First-principles data

In the lab, unstrained GeRu (B20 cubic, P213) shows a band gap of 0.15 eV (ceramic, electrical resistivity). r²SCAN0 gives FeSi-type GeRu (-2% uniaxial strain along [001]) (remark: doubtful) a calculated VBM–CBM gap of 1.26 eV.

HSE06 predicts that La$_2$NaO$_6$Ta [P2$_1$/c, monoclinic] has a calculated VBM–CBM gap of 5.74 eV.

rev-vdW-DF2 predicts that C$_3$GeSi$_4$ [Pmm2, orthorhombic] (-1% biaxial strain in the (001) plane) has a calculated VBM–CBM gap of 0.00 eV.

optB88-vdW predicts that Bi$_2$S$_3$SbSc$_6$ [C2/m, monoclinic] (-1.6% uniaxial strain along [010]) has a calculated VBM–CBM gap of 0.00 eV.